{"compound": "HfZr3N4", "space_group": "Imm2", "system": "(100) surface, 4.7 Å film", "method": "PBEsol", "theoretical Eg [eV]": 0.00}
{"compound": "HgCd₂S₂Se (112̄0)", "space_group": "P3m1, trigonal", "system": "6.3 Å slab", "method": "PBE+D4", "surface formation energy [J/m²]": 0.47}
{"compound": "Cu3Al", "space_group": "Pmmn", "system": "Zn substituting for Al, 25% Zn", "method": "WC", "electronic density of states near the Fermi level (within about 0.4 eV) [states/eV per atom]": 0.316}
{"compound": "Co₃Si (0001)", "space_group": "P6₃/mmc, hexagonal", "system": "5.9 Å slab", "method": "r2SCAN+rVV10", "surface formation energy [J/m²]": 2.73}
{"compound": "GaAl₃As₄ (112̄0)", "space_group": "P3̄m1, trigonal", "system": "5.6 Å slab", "method": "r²SCAN", "remark": "doubtful: the gap is so narrow that the bands may be crossed or inverted", "theoretical Eg [eV]": 0.06, "experiment": "bulk Ga0.25Al0.75As (alloy, F-43m): band gap = 2.0 eV (300 K, indirect, Schottky barrier photoresponse)"}
{"compound": "Ca3ZnF8", "space_group": "Pm-3m", "method": "rSCAN", "electron band mass [m₀]": 0.57}
{"compound": "GaAlN₂ (010)", "space_group": "Cm, monoclinic", "system": "7.9 Å slab", "method": "PBE", "ionization energy [eV]": 5.70}
{"compound": "YLuZn₁₇", "space_group": "R3m, rhombohedral", "method": "PET-OMat-S (machine-learned potential)", "bulk elastic modulus [GPa]": 79}
{"compound": "LiAsSe2", "space_group": "C2/m", "system": "(110) surface, 5.4 Å film", "method": "HSE06@PBE", "ionization energy [eV]": 5.34}
{"compound": "B2 CoFe (110)", "space_group": "Pm3̄m, cubic", "system": "5.9 Å slab", "method": "PBE", "remark": "doubtful: it includes the strain energy of another functional's geometry", "surface formation energy [J/m²]": 2.29}
{"compound": "Nb₂AsP (010)", "space_group": "Imm2, orthorhombic", "system": "6.8 Å slab", "method": "LDA", "work function φ [eV]": 4.85}
{"compound": "GeSc₂Se₂Te₂ (010)", "space_group": "Imm2, orthorhombic", "system": "8.5 Å slab", "method": "PET-OMat-S (machine-learned potential)", "surface formation energy [J/m²]": 0.22}
{"compound": "WSeTe", "space_group": "P6₃mc, hexagonal", "method": "r²SCAN", "theoretical Eg [eV]": 0.81}
{"compound": "MgAl₃", "space_group": "Cmmm, orthorhombic", "system": "zinc-for-magnesium substitution (ZnMg), substitution level 1/8", "method": "PET-OMAD-S (machine-learned potential)", "ΔE_sub [eV]": 0.05}
{"compound": "ScPb2NbO6", "space_group": "Amm2", "system": "N substituting for O (next to 1 Nb, 1 Pb and 1 Sc), 8.33% N", "method": "PW91", "theoretical widest band gap in the vicinity of the Fermi level [eV]": 1.831, "theoretical ε(lowest unoccupied) − ε(highest occupied) [eV]": 0.000, "experiment": "undoped ScPb2NbO6 (alloy, Pm-3m): band gap = 3.2 eV (optical absorption edge)"}
{"compound": "ZrPtSi₂", "space_group": "Pmc2₁, orthorhombic", "method": "revPBE", "theoretical Eg [eV]": 0.00}
{"compound": "MgNi4S8", "space_group": "R-3m", "system": "Sn substituting for Ni (site 2 of 2), 1 in 8", "method": "PBE", "remark": "doubtful", "electronic density of states near the Fermi level (within about 0.4 eV) [states/eV per atom]": 0.460, "spin polarization ratio near the Fermi energy [%]": 23.22}
{"compound": "filled skutterudite LaOs₄P₁₂", "system": "tellurium-for-phosphorus substitution (TeP), substitution level 1/24", "method": "PBEsol", "ΔE_sub [eV]": 1.07}
{"compound": "NbP (110)", "space_group": "I4₁md, tetragonal", "system": "5.9 Å slab", "method": "PET-MAD-S 1.6 (machine-learned potential)", "surface formation energy [J/m²]": 2.19}
{"compound": "SiCO₄", "space_group": "C222₁, orthorhombic", "method": "PBEsol", "enthalpy of formation [eV/atom]": -1.86}
{"compound": "Be₂Ta", "space_group": "Fd3̄m, cubic", "system": "molybdenum-for-tantalum substitution (MoTa), substitution level 1/8", "method": "r²SCAN", "ΔE_sub [eV]": -0.50}
{"compound": "galena (PbS)", "method": "HSE06@PBE", "theoretical widest band gap in the vicinity of the Fermi level [eV]": 0.900, "theoretical ε(lowest unoccupied) − ε(highest occupied) [eV]": 0.900, "experiment": "band gap = 0.41 eV (cubic, 298 K)"}
{"compound": "Li₃Ga₂ (0001)", "space_group": "R3̄m, rhombohedral", "system": "9.2 Å slab", "method": "PBEsol", "electronic density of states near the Fermi level (within about 0.2 eV) [states/eV per atom]": 0.481}
{"compound": "ZrTiAl₂Sb₂", "space_group": "F222, orthorhombic", "system": "neutral vacancy on the titanium sublattice (VTi), 36-atom host supercell", "method": "PBE", "electronic density of states near the Fermi level (within about 0.4 eV) [states/eV per atom]": 0.539}